DFT results

With r2SCAN+U, we obtain for orthorhombic CrNaO4Ti (space group Pnma, #62) a G-modulus of 91 GPa and a Young's modulus of 229 GPa.

Calculations on tetragonal Ag2BaS4Si (space group I-42m, #121) with r2SCAN yield a net magnetization of 0.00 μB/atom.

Calculations on Ag3ZnO2 (space group Pmm2) with r2SCAN yield a ρ of 7.99 g cm⁻³, a signed distance to the hull of all other phases (positive above) of 58 meV atom⁻¹, a cohesive energy per atom of 3.20 eV per atom and a density of states at the Fermi level of 0.22 per eV per atom.

With r2SCAN, we obtain for triclinic Cu5NbO4 (space group P-1, #2) a V/N of 12.8 Å³ per atom.

Calculations on a monoclinic Al3CuMn2(310) slab (space group C2/m, #12) with r2SCAN yield a surface energy of 1.41 J m⁻².

With r2SCAN+rVV10, we obtain for monoclinic Se7WZr2 (space group Pm, #6) a ρ of 6.82 g cm⁻³, a cohesive energy per atom of 5.03 eV per atom and a density of states at the Fermi level of 0.102 per eV per atom.

With r2SCAN, we obtain for orthorhombic CrMoN4Y (space group Pnma, #62) a heat of formation of -1.00 eV per atom.

Calculations on trigonal AgPtSe2 (space group P-3, #147) with r2SCAN+rVV10 yield a ρ of 9.52 g cm⁻³, a signed distance to the hull of all other phases (positive above) of 44 meV atom⁻¹, a cohesive energy per atom of 3.96 eV per atom and a density of states at the Fermi level of 0.28 per eV per atom.

With r2SCAN, we obtain for a rhombohedral Fe8Si(3-1-21) slab (space group R-3, #148) an electron work function of 3.91 eV.

Calculations on monoclinic Cr2O9W2 (space group C2/c, #15) with r2SCAN yield a G-modulus of 85 GPa and a Young's modulus of 211 GPa.

Calculations on orthorhombic BiPaS4 (space group Pmc21, #26) with HSE06 yield a calculated direct gap Eg^dir of 1.47 eV.

With r2SCAN, we obtain for orthorhombic AsCoRh (space group Pnma, #62) a net magnetization of 0.00 μB/atom.

With r2SCAN, we obtain for tetragonal Na4NiO3Tl (space group P4/mmm, #123) a G-modulus of 14 GPa and a Young's modulus of 39 GPa.

Calculations on monoclinic As4Ba2La2Ni (space group P2/m, #10) with r2SCAN yield a heat of formation of -1.33 eV per atom.

Calculations on tetragonal AgF6Mg2 (space group P42/mnm, #136) with r2SCAN yield a ρ of 4.15 g cm⁻³, a signed distance to the hull of all other phases (positive above) of 52 meV atom⁻¹ and a cohesive energy per atom of 4.23 eV per atom.

With r2SCAN, we obtain for monoclinic H6NiV2 (space group P21/m, #11) a B0 of 105 GPa.

With r2SCAN+U, we obtain for a rhombohedral F3LiMn(01-15) slab (space group R3c, #161) a surface energy of 0.72 J m⁻².

With r2SCAN, we obtain for orthorhombic indium (In) (space group Cmcm, #63) (spin-paired calculation) a ρ of 7.10 g cm⁻³, a cohesive energy per atom of 2.41 eV per atom and a density of states at the Fermi level of 0.397 per eV per atom. As measured, In (I4/mmm) has a cohesive energy of 2.53 eV per atom (heat of atomization). As measured, In (phase not stated) has a density of 7.28 g/cm³ (4.2 K).

With r2SCAN, we obtain for a monoclinic Co3Fe5Ni2(100) slab (space group P2/m, #10) a surface energy of 2.57 J m⁻².

Calculations on orthorhombic AgCaCoF6 (space group Pca21, #29) with r2SCAN+U yield a ρ of 4.57 g cm⁻³ and a signed distance to the hull of all other phases (positive above) of 13 meV atom⁻¹.

Calculations on an orthorhombic B3Co3Mn2Mo(201) slab (space group Pmma, #51) with r2SCAN yield an electron work function of 4.34 eV.

Calculations on cubic CuLiS (space group F-43m, #216) with r2SCAN+rVV10 yield a G-modulus of 46 GPa and a Young's modulus of 114 GPa.

Calculations on hexagonal cesium auride (CsAu) (space group P63/mmc, #194) with HSE06 yield a calculated direct gap Eg^dir of 3.25 eV and a calculated Eg^SOC of 3.14 eV. Experiment gives CsAu (Pm-3m) a band gap of 2.5 eV.

With r2SCAN, we obtain for trigonal GdLa2O4 (space group P-3m1, #164) a ρ of 6.77 g cm⁻³, a signed distance to the hull of all other phases (positive above) of 33 meV atom⁻¹ and a cohesive energy per atom of 6.81 eV per atom.